{"compound": "Cu5NiSn2", "space_group": "Amm2", "method": "GGA-PBEsol", "energy of formation [eV/atom]": -0.1}
{"compound": "Ni2B", "space_group": "I4/mcm", "system": "+2% biaxial strain in the (100) plane", "method": "GGA-PBE", "volume [Å³/atom]": 9, "experiment": "unstrained Ni2B (I4/mcm): volume = 8.82 Å³/atom (diffraction)"}
{"compound": "CdKF3", "space_group": "Pm-3m", "system": "on the lattice of KZnF3", "method": "PBEsol+D3(BJ)", "lowest optical phonon at the zone centre (negative if imaginary) [cm⁻¹]": -159.3, "mean electronic relative permittivity": 2.490, "long-wavelength refractive index (mean over directions)": 1.578, "birefringence (extraordinary less ordinary index)": 0.000, "experiment": "unstrained CdKF3 (Pnma): refractive index = 1.46 (at 589 nm)"}
{"compound": "Mo2Nb3CN4", "space_group": "Amm2", "system": "-1.5% biaxial strain in the (001) plane", "method": "SevenNet-0 (machine-learned potential)", "energy relative to the unstrained cell [meV/atom]": 9.169, "mean in-plane stress, positive in tension [GPa]": -9.049}
{"compound": "TaTiSiGe", "space_group": "Pmm2", "system": "+2% uniaxial strain along [010], other dimensions held", "method": "GGA-PBEsol", "density of states within about 0.2 eV of the Fermi level [states/eV per atom]": 0.513, "energy relative to the unstrained cell [meV/atom]": 4.524, "uniaxial stress, positive in tension [GPa]": 4.848}
{"compound": "rock-salt KF", "system": "+0.8% biaxial strain in the (001) plane", "method": "PBE0@PBE", "calculated band gap [eV]": 9.1, "experiment": "unstrained KF (Fm-3m): band gap = 10.8 eV"}
{"compound": "InVC2", "space_group": "P3m1", "system": "P3m1 order with 10% unlike pairs", "method": "GGA-PBE", "density [g/cm³]": 5.691, "mean distance to the nearest neighbour [Å]": 2.055, "lattice constant a [Å]": 3.496, "lattice constant c [Å]": 20.93}
{"compound": "hexagonal WSi2", "space_group": "P6222", "method": "MACE-MPA-0+D3(BJ) (machine-learned potential)", "remark": "without LO-TO splitting", "top optical phonon [cm-1]": 453, "experiment": "WSi2 (I4/mmm): highest zone-centre phonon = 450 cm⁻¹ (film, Raman scattering)"}
{"compound": "TiWCN", "space_group": "P-3m1", "system": "+1.5% biaxial strain in the (0001) plane", "method": "GGA-PBEsol", "calculated band gap [eV]": 0.0}
{"compound": "NiAs-type FeSe", "system": "+1.5% biaxial strain in the (0001) plane", "method": "PET-OMat-S (machine-learned potential)", "energy relative to the unstrained cell [meV/atom]": 3.862, "mean in-plane stress, positive in tension [GPa]": 2.497}
{"compound": "CTi3O8", "space_group": "R3m", "method": "SevenNet-l3i5+D3(BJ) (machine-learned potential)", "energy of formation [eV/atom]": -2.4}
{"compound": "GeSe2", "space_group": "P-3m1", "method": "GGA-PBE", "density of states within about 0.2 eV of the Fermi level [states/eV per atom]": 0.290, "mean Fermi velocity [10⁵ m/s]": 3.273}